Simulation summary

r2SCAN+rVV10 run on Sr2MnFeO6 (P4/mmm) finished: net magnetic moment μ = 0.70 μB per atom
PBEsol0 run on sodium cobalt oxide (Pmmn) finished: net magnetic moment μ = 0.50 μB per atom
DFT (PBEsol) run on bcc Fe (Im-3m), +1.2% uniaxial strain along [001] finished: net magnetic moment μ = 2.11 μB per atom [experimental value: unstrained Fe (bcc, Im-3m): saturation moment per atom = 2.2 μB]
DFT (PBE) run on FeCoSn2 (P2/m) finished: net magnetic moment μ = 0.38 μB per atom
DFT (PBEsol) run on maricite sodium manganese phosphate, -1.5% (100) biaxial strain (remark: not the ground state) finished: net magnetic moment μ = 0.71 μB per atom
DFT (PBE) run on BiVSe4 (Cmmm) finished: net magnetic moment μ = 0.12 μB per atom
RPBE run on hcp cobalt (P6_3/mmc) finished: net magnetic moment μ = 1.63 μB per atom [experimental value: saturation moment per atom = 1.71 μB]
DFT (PBEsol) run on Eu3La3Ga2O10 (Fmm2) finished: net magnetic moment μ = 1.11 μB per atom
DFT (PBEsol) run on Mn3Fe3Ga2 (C2/m) finished: net magnetic moment μ = 1.24 μB per atom
PBE+U run on SrLaCrO4 (P2_12_12_1) finished: net magnetic moment μ = 0.00 μB per atom
DFT (PBE) run on RuCo3Si4 (R3), +3% (10-10) biaxial strain finished: net magnetic moment μ = 0.12 μB per atom
WC run on WReS2Se2 (P3m1) finished: net magnetic moment μ = 0.03 μB per atom
DFT-LDA run on Fe5Co6Pt (Pmmm) finished: net magnetic moment μ = 1.89 μB per atom
LAK run on Be12Fe (I4/mmm), constrained to the Be12Ti lattice finished: net magnetic moment μ = 0.15 μB per atom
BLYP run on La2CoZrO6 (Fm-3m) (remark: not the ground state) finished: net magnetic moment μ = 0.10 μB per atom
PW91 run on Ru3Ge (Pm-3m) (remark: doubtful) finished: net magnetic moment μ = 0.21 μB per atom